Computed values

1. AuSnTeSe (No. 160): PET-OMat-S (machine-learned potential) formation energy -0.16 eV atom⁻¹
2. MoSe2, sheet, on the lattice of MoS2: SevenNet-0+D3(BJ) (machine-learned potential) (remark: without LO-TO splitting) ω_max(Γ) 334 cm^-1
3. h-scandium nitride (No. 194): PBE computed min. direct gap 1.166 eV [experiment: ScN (rock-salt, Fm-3m): smallest direct gap = 2.1 eV]
4. AlB2Sb2P (No. 156): MACE-MPA-0 (machine-learned potential) formation energy 0.22 eV atom⁻¹
5. CuAl2 (I4/mmm), +1.2% biaxial strain in the (001) plane: r2SCAN D(E) averaged from about 0.2 eV below to about 0.2 eV above E_F 0.342 states/eV per atom, average Fermi velocity 11.56 10⁵ m/s, strain-induced change in total energy 2.071 meV atom⁻¹, avg. in-plane stress (+ = tension) 2.271 GPa
6. SnMoS4 (No. 187), +0.75% biaxial strain parallel to (0001): LDA (remark: without LO-TO splitting) ω_max(Γ) 423 cm^-1
7. LiAg3Cl4 (C2/m), -1.5% biaxial strain in the (001) plane: PBEsol electron effective mass 0.30 m_0
8. LAO (No. 74): GW (G0W0 from PBE) computed min. direct gap 5.370 eV [experiment: LaAlO3 (R-3c): band gap = 5.6 eV (single crystal, optical measurement)]
9. SiMo (No. 221): r2SCAN (remark: doubtful: it includes the strain energy of another functional's geometry) formation energy -0.04 eV atom⁻¹
10. silica (No. 92), external pressure of 6 GPa: r²SCAN+D3(BJ) (remark: doubtful: it includes the strain energy of another functional's geometry) relative enthalpy ΔH vs. the I4/mmm polymorph -201.9 meV atom⁻¹
11. GaAl2B2As5 (No. 44), -3% [100] uniaxial strain: MACE-MPA-0+D3(BJ) (machine-learned potential) (remark: without LO-TO splitting) ω_max(Γ) 464 cm^-1
12. Fe3CoNi (No. 160): PBEsol (remark: doubtful) D(E) averaged from about 0.2 eV below to about 0.2 eV above E_F 1.441 states/eV per atom, spin polarization P close to the Fermi level 2.79 %
13. Nb2S5 (No. 139), external pressure of 7.5 GPa: PBEsol lattice parameter a 6.543 angstrom, length of lattice vector c 7.616 angstrom, calculated density 3.525 g/cm3, average nearest-neighbor distance 2.253 angstrom, smallest separation between any niobium atom and another atom 2.155 angstrom
14. Co2Ni2SiGe3 (No. 6), -3% [010] uniaxial strain: PBEsol first-shell Ni bond distance (max.) 2.855 angstrom, average Poisson strain 1.225 %
15. ThCr2Si2-type LaPd2As2, +1% biaxial strain parallel to (001): LDA lattice parameter a 4.289 angstrom, length of lattice vector c 10.16 angstrom, calculated density 8.911 g/cm3, average nearest-neighbor distance 2.652 angstrom, minimum first-shell coordination distance d_min of La 3.277 angstrom, first-shell La bond distance (max.) 3.325 angstrom
16. GeSi5N8 (R-3m), +0.8% biaxial strain in the (0001) plane: SevenNet-0+D3(BJ) (machine-learned potential) strain-induced change in total energy 2.754 meV atom⁻¹, avg. in-plane stress (+ = tension) 6.288 GPa